Crystal & Space group & experiment & Method & Volume [Å3/atom] \\
\hline
PbICl & Cmcm & - & rev-vdW-DF2 & 34 \\
brucite MDH & - & volume 8.20 Å³/atom (diffraction) & HSE06+D3 & 8 \\
TiPdGe & F-43m & TiPdGe (P-62m): volume 15.52 Å³/atom (293 K, diffraction) & r²SCAN+rVV10 & 17 \\
LiCdGa & P-6m2 & - & r2SCAN & 19 \\
BiMgO2Br & Cmcm & - & HSE06 & 19 \\
ordered K₀.₅Na₂.₅H₂F & #164 & - & r²SCAN+rVV10 & 14 \\
lithium zinc gallium oxide LiZnGaO₃ & #36 & - & HSE06 & 11 \\
W₄Mg₃Se₈Br₆ & #149 & - & r²SCAN+rVV10 & 24 \\
MgLi₂SiS₄ & #121 & - & r2SCAN & 20 \\
Nb₅Si₃B & #193 & - & r2SCAN & 15 \\
ordered Sr₀.₅Ca₀.₅TiO₃ & #57 & - & r²SCAN+rVV10 & 12 \\
CuS (copper(II) sulphide) & #216 & CuS (P63/mmc): volume 17.01 Å³/atom (diffraction) & r2SCAN & 17 \\
scandium gallium oxide ScGa₃O₆ & #33 & - & r2SCAN & 11 \\
2H-niobium(IV) selenide & #194 & volume 21.44 Å³/atom (diffraction) & r2SCAN & 24 \\
rubidium gold hydride RbAuH₂ & #194 & - & r2SCAN & 25 \\
niobium molybdenum telluride Nb₂MoTe₂ & #139 & - & vdW-DF-cx & 22 \\
Rb3Lu2(AsO4)3 & C2 & - & r2SCAN & 15 \\
intermetallic CaZn₁₂ & #139 & - & r2SCAN & 15 \\
NiAl2 & Fm-3m & - & r2SCAN & 15 \\
CaIr2Si2 & I4/mmm & - & r2SCAN & 17 \\
intermetallic La₄Ac & #166 & - & r²SCAN+rVV10 & 38 \\
α-bismuth(I) bromide & - & volume 33.90 Å³/atom (diffraction) & r²SCAN+D4 & 36 \\
Ba2CdIn & Fm-3m & - & LDA & 34 \\
CaHBr & P4/nmm & volume 19.62 Å³/atom (diffraction) & rev-vdW-DF2 & 19 \\
intermetallic SrMg₅Sn₃ & #38 & - & r2SCAN & 26 \\
A15 GaMo₃ & - & volume 15.05 Å³/atom (45 K, diffraction) & r2SCAN & 15 \\
Na2UO4 & Pbam & Na2UO4 (Pccn): volume 14.49 Å³/atom (diffraction) & r2SCAN & 14 \\
intermetallic Li₃Tl₇ & #186 & - & r2SCAN & 25 \\
Li7Pd2 & P-3m1 & - & r2SCAN & 15 \\
cesium bismuth antimonide CsBiSb & #12 & - & r²SCAN+rVV10 & 47 \\
NaGe₆As₆ & #12 & - & r²SCAN+rVV10 & 23 \\
SrGa2GeO6 & C2/m & - & HSE06 & 13 \\